Simulation summary

| Crystal | Symmetry | System | experiment | Method | Cell volume per atom [Å3/atom] |
|---|---|---|---|---|---|
| HfZrTi₂O₈ | I4̄ | - | - | LDA | 10.3 |
| NaNbO₃ | Amm2 | -1% axial strain in the [010] direction | unstrained NaNbO3 (Pbcm): volume = 11.89 Å³/atom (diffraction) | PBEsol | 12.3 |
| T′-Pr₂CuO₄ | - | P = 5 GPa | Pr2CuO4 (I4/mmm) at ambient pressure: volume = 13.69 Å³/atom (diffraction) | PET-OMat-S (machine-learned potential) | 13.7 |
| spinel CdCr₂S₄ | - | ε_biax = +2.25% in the (001) plane | unstrained CdCr2S4 (Fd-3m): volume = 19.05 Å³/atom (diffraction) | r²SCAN | 19.7 |